[rVV10] Zr3Se2 (I4/mmm) (remark: without LO-TO splitting): top zone-centre optical mode = 233 cm-1
[r2SCAN] Cu2HgSnS4 (I-42m), uniaxial strain ε = -2% along [110]: theoretical energy band gap = 0.00 eV [observed: unstrained Cu2HgSnS4 (I-42m): band gap 0.83 eV (powder, UV/Vis/NIR diffuse reflectance)]
[RS-DDH] beta-indium monoselenide, uniaxial strain ε = -0.5% along [11-20]: theoretical energy band gap = 1.31 eV [observed: InSe (P63/mmc): band gap 1.34 eV (as the energy of the lowest free exciton, at 17 K, by optical absorption, on a single crystal)]
[rev-vdW-DF2] Pb3Zn2S5 (R-3m) (remark: doubtful: it includes the strain energy of another functional's geometry): formation energy = -0.61 eV/atom
[r2SCAN] Mg2GeTe4 (I-42m): atomic volume = 35.3 Å³ per atom
[r2SCAN+D3(BJ)] BeZn3SeTe3 (Pmm2): theoretical energy band gap = 1.84 eV
[r2SCAN] HfTiSnO6 (P312), at 4.5 GPa: frequency of the lowest Γ-point optical mode (negative values denote imaginary frequencies) = 62.56 cm-1, mean clamped-ion dielectric constant = 5.023, isotropically averaged refractive index n(λ → ∞) = 2.241, ne − no = -0.207
[r2SCAN+rVV10] Pb3Zn3Te4Se2 (P1): formation energy = -0.37 eV/atom
[r2SCAN+rVV10] SnGe3SeTe3 (Pm), -1.5% isotropic strain within the (001) plane: perpendicular strain ε⊥ along the (001) normal = 0.595 %
[PBEsol] PdAu2Zn2 (R-3m): atomic volume = 15.1 Å³ per atom
[PBEsol+DMFT] VPt5 (Cmmm): theoretical energy band gap = 0.00 eV
[rVV10] HfZrSe2Te2 (Pm): B0 = 31 GPa
[r2SCAN+D4] BaAlGaO4 (Cc): me* = 0.43 mₑ
[HSE12s] HfNbV4 (F-43m): atomic volume = 15.3 Å³ per atom
[r2SCAN] chalcopyrite beryllium silicon nitride, +2% isotropic strain within the (110) plane: frequency of the lowest Γ-point optical mode (negative values denote imaginary frequencies) = 450.6 cm-1, lattice thermal conductivity (κxx + κyy + κzz)/3 at 300 K = 120.9 W/m·K, κL (⊥ c, 300 K) = 113.6 W/m·K, κph ∥ c at 300 K = 135.5 W/m·K, orientation-averaged phonon thermal conductivity at 300 K for isotopically pure material = 125.3 W/m·K
[PET-OMAD-S (machine-learned potential)] MgAuCu2 (I-4m2): atomic volume = 14.1 Å³ per atom
[r2SCAN] RbNaCdF6 (P312), +4.5% shear strain between [11-20] and [0001]: average nearest-neighbor distance = 2.155 angstrom, distance from F to its farthest first-shell neighbor = 2.291 angstrom
[SOGGA] strontium trisulfide (Aea2): formation energy = -1.05 eV/atom
[HSE06] BaSrCd2Zn2 (P-3m1) (remark: doubtful): DOS near EF (about ±0.2 eV) = 0.760 states/eV per atom
[PBEsol] B3 magnesium selenide: relative energy vs. the wurtzite polymorph = 5.75 meV per atom
[PET-MAD-S 1.6 (machine-learned potential)] YInTe2 (Amm2): isotropic shear modulus μ (Hill approximation) = 25.48 GPa, Young's modulus E in the Hill approximation = 64.60 GPa, isotropic Poisson ratio (VRH) = 0.268, polycrystalline longitudinal elastic wave velocity vl = 3.514 km/s, vt (polycrystal) = 1.979 km/s, Debye characteristic temperature from elastic data = 212.7 K
[PBEsol] Cs2P2SO5 (Imm2): atomic volume = 23.4 Å³ per atom
[PBEsol] Fe2Ni3Cu (P4/mmm): B0 = 202 GPa
[TM] Be3MgCd2Se6 (C2): formation energy = -0.70 eV/atom
[PBEsol] VSiW (I4mm) (remark: doubtful: differences from other cells or methods may come from unequal k-meshes, smearings or other settings; without LO-TO splitting): top zone-centre optical mode = 357 cm-1
[PBEsol] GaAl4As4Sb (Imm2): formation energy = -0.33 eV/atom
[PET-OMAD-S (machine-learned potential)] In2PAs (P-4m2) (remark: without LO-TO splitting): top zone-centre optical mode = 311 cm-1
[PBEsol] CsCl-type PdCu: DOS near EF (about ±0.2 eV) = 1.003 states/eV per atom, average Fermi velocity = 3.057 10⁵ m/s, isotropic shear modulus μ (Hill approximation) = 53.20 GPa, Young's modulus E in the Hill approximation = 145.6 GPa, elastic stiffness constant C11 = 208.2 GPa, elastic stiffness constant C12 = 172.2 GPa
[RPA@PBEsol] Mn2FeAl (P4/mmm) (remark: doubtful: it includes the strain energy of another functional's geometry): formation energy = -0.07 eV/atom
[HSE06] RbLi2OCl (P4/mmm): formation energy = -1.53 eV/atom
[r2SCAN] Ag2MgGeTe4 (I-4) (remark: doubtful): εs = 11.8
[r2SCAN+D3(BJ)] tetragonal CHN, pressure: 4.5 GPa (remark: without LO-TO splitting): top zone-centre optical mode = 3170 cm-1